Simulation summary

At the WC level, hexagonal CdS (biaxial ε_∥ = -1.2%, (11-20) plane) shows a computed lowest direct bandgap of 1.059 eV. Experimentally, unstrained CdS (wurtzite, P63mc) has a band gap of 2.45 eV (direct).
According to DFT (PBE), cubic PbTiO3 (Pm-3m, no. 221) (at a pressure of 4 GPa) has a cell volume per atom of 12.2 Å³/atom. In the lab, PbTiO3 (P4mm) at ambient pressure shows a volume of 12.63 Å³/atom (diffraction).